Simulation summary

[mBEEF] Cs4RbCuO2S (P4/mmm) (remark: doubtful): directional harmonic mean hole mass ⟨1/mh*⟩⁻¹ = 2.498 m₀
[BEEF-vdW] BaZnTe2O7 (Ama2), at 7.5 GPa: volume = 13.7 Å^3/atom [expt.: BaZnTe2O7 (Ama2) at ambient pressure: volume 14.12 Å³/atom (296 K, diffraction)]
[PET-MAD-S 1.6 (machine-learned potential)] LaPdZnGe2 (I-4m2, tetragonal), -2% isotropic strain within the (110) plane: volume = 18.8 Å^3/atom
[r2SCAN+SOC] Cd3HgZn2Te6 (Cm, monoclinic): ΔHf = -0.49 eV atom⁻¹
[r2SCAN+rVV10] InGaTe2 (P4/mmm, tetragonal), at a pressure of 3 GPa (remark: doubtful): average Fermi velocity = 8.276 10⁵ m/s
[HSE] La2AgPt5Al4 (Cmmm): computed electronic band gap = 0.00 eV
[HSE] tetragonal KN3, uniaxially strained by -3% along [100]: computed smallest valence-to-conduction band gap at the same k-point = 5.531 eV
[GGA-PBEsol] Mg2CoSn (P6_3/mmc, hexagonal), uniaxially strained by -2% along [11-20] (remark: without LO-TO splitting): top zone-centre optical mode = 293 cm⁻¹
[HSE] Sr2Cd4AlInSi2 (C2, monoclinic), at a pressure of 0.5 GPa: computed electronic band gap = 0.00 eV
[GGA-PBEsol] Nb2Zr4B3C (C2): bulk modulus B = 159 GPa
[GGA-PBEsol] CdGe3C2 (P3m1, trigonal), at a pressure of 5 GPa: D(E) averaged from about 0.2 eV below to about 0.2 eV above EF = 0.254 states/eV per atom
[HSE] FeRhSi2 (P4/mmm, tetragonal), using the FeCoSi2 cell parameters: D(E) averaged from about 0.2 eV below to about 0.2 eV above EF = 0.220 states/eV per atom, degree of spin polarisation around EF = 45.62 %, largest atomic spin magnetic moment = 1.384 Bohr magnetons